When LiAlVF₆ (space group P3̄1c, no. 163) is calculated with r²SCAN+U, the formation energy is -3.42 eV atom⁻¹.
When MnPdF₄ (space group Pnc2, no. 30) is calculated with r²SCAN+U, the mass per unit volume is 4.92 g/cm^3 and the formation energy with respect to competing phases is 23 meV/atom.
When ZrNbN₂ (space group P6₃/mmc, no. 194) is calculated with r2SCAN meta-GGA, the magnetic moment is 0.00 μB per atom.
We ran r²SCAN+rVV10 on CdPoO3 (space group P213) and found that its magnetic moment is 0.00 μB per atom.
When RbInSn2Se6 (space group P1) is calculated with r2SCAN meta-GGA, the calculated bandgap energy is 1.66 eV.
We ran r²SCAN+U on γ-Fe₂SiO₄ (remark: the magnetic order is undecided) and found that its spontaneous magnetization is 0.66 T.
When IrF₆ (space group Im3̄m, no. 229) is calculated with DFT (PBE), the average volume per atom is 22.4 A^3/atom. Measurements on IrF6 (Pnma) find a volume of 14.22 Å³/atom (diffraction).
We ran r2SCAN meta-GGA on Rh₁₆Sn₆Si₇ (space group Fm3̄m, no. 225) and found that its formation energy is -0.53 eV atom⁻¹.
We ran r²SCAN+rVV10 on UO₂F (space group P2₁/m, no. 11) and found that its mass per unit volume is 8.42 g/cm^3, its formation energy with respect to competing phases is 7 meV/atom and its cohesive energy of the solid is 6.77 eV atom⁻¹.
When Mn2Rh3Ge (space group P-3m1) is calculated with r2SCAN meta-GGA, the formation energy is -0.57 eV atom⁻¹.
We ran r²SCAN+rVV10 on ordered Na₀.₅Li₀.₅PbF₃ (space group P3, no. 143) and found that its average volume per atom is 14.2 A^3/atom.
When NpF₄ (space group C2/m, no. 12) is calculated with r2SCAN meta-GGA, the maximum magnetic moment on an individual atom is 2.60 Bohr magnetons, the spontaneous magnetization is 0.00 T and the magnetic energy difference ΔE = E_other − EFM (lowest-energy other order) is 0.0 meV per magnetic atom.